DFT results

We ran HSE06 on BaSrPb (Pnma) and found that its calculated least direct gap is 0.43 eV.
We ran HSE06 on ilmenite-type TiSnO<sub>3</sub> and found that its calculated least direct gap is 2.65 eV.
When CoP<sub>3</sub> (Im-3) is calculated with HSE06, the calculated least direct gap is 0.58 eV.
We ran HSE06 on FrHBr<sub>2</sub> (C2/m) and found that its calculated least direct gap is 5.20 eV.
We ran HSE06 on CsTlI4 (I-4) and found that its calculated least direct gap is 2.65 eV.
We ran HSE06 on ordered Cs<sub>0.5</sub>Li<sub>0.5</sub>H (P4/mmm) and found that its calculated least direct gap is 1.48 eV.
We ran r²SCAN+rVV10 on CaSnF<sub>6</sub> (Fm-3m) and found that its calculated least direct gap is 6.65 eV.
When Sb<sub>2</sub>SiO<sub>5</sub> (Cmc2<sub>1</sub>) is calculated with HSE06, the calculated least direct gap is 4.37 eV.
When BaNbO2N (Pma2) is calculated with HSE06, the calculated least direct gap is 1.13 eV, the density is 6.65 g/cm³ and the energy above competing phases is 33 meV/atom.
When HfAsNBr<sub>2</sub> (P2<sub>1</sub>/m) is calculated with HSE06, the calculated least direct gap is 2.20 eV.
We ran r²SCANh on NaTl(IO<sub>3</sub>)<sub>2</sub> (R3) and found that its calculated least direct gap is 4.40 eV and its density is 5.50 g/cm³.
When Lu<sub>2</sub>CdS<sub>4</sub> (Fd-3m) is calculated with HSE06, the calculated least direct gap is 2.13 eV. When Lu2CdS4 (Fd-3m) is measured, the band gap is 2.5 eV (powder, 300 K, optical).